rubidium perchlorate (RbClO₄) (Cmcm); GGA-PBE; calculated band gap 5.40 eV
ZnTaO3F (P21); HSE; calculated band gap 5.32 eV
CuBr (Fddd); r²SCAN; calculated band gap 1.24 eV; vs observed: CuBr (F-43m): band gap = 3.07 eV (1.6 K)
Li₅PCl₂ (R3̄m); HSE; calculated band gap 1.49 eV
ZnInBS4 (I-4); r2SCANh; calculated band gap 3.17 eV
Al₅C₃N (P6₃/mmc); HSE; calculated band gap 2.31 eV; vs observed: Al5C3N (alloy, P63/mmc): band gap = 2.2 eV
BaNi₂Sn₂ (P4/nmm), spin-restricted; r²SCAN; calculated band gap 0.00 eV
Mg₂ZnP₂ (P3̄m1); HSE; calculated band gap 1.39 eV
Tl₂HgO₂ (C2/m); HSE; calculated band gap 1.88 eV
CuZn₂AlSe₄ (I4̄); HSE; calculated band gap 2.20 eV
MgPtO₂(OH)₂ (Pm); HSE06+D3; calculated band gap 3.69 eV
NaMnV2Se4 (R-3m); r²SCAN; calculated band gap 0.00 eV
SmAg6In (Fm-3m); r²SCAN (remark: 4f levels left out); calculated band gap 0.00 eV
Mn₄Sb₂Se (P4₂/nmc); r2SCAN+rVV10; calculated band gap 0.42 eV
Mg4CdS5 (I4/m); HSE; calculated band gap 3.02 eV
Fr₂KSbCl₆ (Fm3̄m); HSEsol; calculated band gap 4.13 eV
NaMnP (P4/nmm); HSE; calculated band gap 1.77 eV
SO₃I₂Cl (P1̄); HSE06+D3; calculated band gap 1.34 eV
URhC2 (Pmmn); r²SCAN; calculated band gap 0.00 eV
Cs₂SCl₆ (Fm3̄m), spin-restricted; r²SCAN; calculated band gap 2.49 eV
Li₂Mg₃C₉Cl₈ (P3̄m1); r2SCAN+rVV10; calculated band gap 0.00 eV
Lu₃NS₃ (P6₃/m); r²SCAN; calculated band gap 1.79 eV
Li₂BeTeBr₂ (R3m); HSE; calculated band gap 4.00 eV
rubidium tetrafluoroaurate (RbAuF₄) (P4/mbm); HSE; calculated band gap 4.69 eV